PBEsol run on HfSnO₄ in R3̄m, rhombohedral finished: volume = 10.8 A^3/atom
PBE run on MoB₂ in P6₃/mmc, hexagonal, at 16 GPa finished: volume = 8.8 A^3/atom [expt.: MoB2 (P6/mmm) at ambient pressure: volume 8.27 Å³/atom (diffraction)]
PBEsol run on RuRhCo₂ in P3m1, trigonal, +0.75% biaxial strain in the (0001) plane finished: computed electronic band gap = 0.00 eV
MACE-MPA-0 (machine-learned potential) run on In2GaAl3N6 in Cm finished: bulk elastic modulus = 161 GPa
MACE-MPA-0 (machine-learned potential) run on LaAlTa₂O₈ in C2, monoclinic (remark: without LO-TO splitting) finished: maximum zone-center phonon frequency (no LO-TO splitting) = 794 1/cm
LDA run on InScAsCl in R3m, rhombohedral, at 8 GPa finished: computed electronic band gap = 0.81 eV
PET-OMat-S (machine-learned potential) run on La₂NiZnAs₄ in P4̄m2, tetragonal, at 4 GPa finished: volume = 20.1 A^3/atom
PET-OMAD-S (machine-learned potential) run on δ-TaN finished: energy relative to the P6̄2m phase = 240.8 meV/atom
PBE run on MoS₂, ultrathin sheet, +0.5% biaxial strain in its plane finished: computed electronic band gap = 0.00 eV
PBE run on KMoS₂ in P1̄, triclinic, +1% uniaxial strain along [100] finished: electron band mass = 0.63 m_0
rVV10 run on MgSn3O4 in P4mm finished: hole effective mass (harmonic mean over directions) = 1.016 m_0, c11 = 98.11 GPa, c12 = 76.04 GPa, c13 = 13.57 GPa, c33 = 21.01 GPa
PBE run on InScAlN₃ in P2₁, monoclinic finished: enthalpy of formation = -1.13 eV/atom
PBE run on Sr₂CaO₃ in P3̄m1, trigonal finished: frequency of the lowest Γ-point optical mode (negative values denote imaginary frequencies) = 93.72 1/cm, average high-frequency dielectric constant = 3.816, static refractive index n(0) averaged over directions = 1.953, linear birefringence (e-ray index minus o-ray index) = 0.001
optB88-vdW run on Ti5Nb in Pmmm, +2.4% biaxial strain in the (010) plane finished: volume = 17.3 A^3/atom
SevenNet-l3i5 (machine-learned potential) run on GaSbTe₃, ultrathin sheet finished: enthalpy of formation = -0.15 eV/atom
r2SCAN run on δ-NbN finished: density of states within about 0.2 eV of the Fermi energy = 0.474 states/eV per atom, Voigt–Reuss–Hill shear modulus = 124.8 GPa, Hill Young's modulus EH = 331.8 GPa, c11 = 674.1 GPa, c12 = 149.9 GPa, c44 = 72.02 GPa [expt.: shear modulus 165 GPa (Voigt average of elastic constants measured by neutron scattering), Young's modulus 400 GPa (sound velocity), C11 608 GPa (295 K, neutron scattering), C12 134 GPa (295 K, neutron scattering), C44 117 GPa (295 K, neutron scattering)]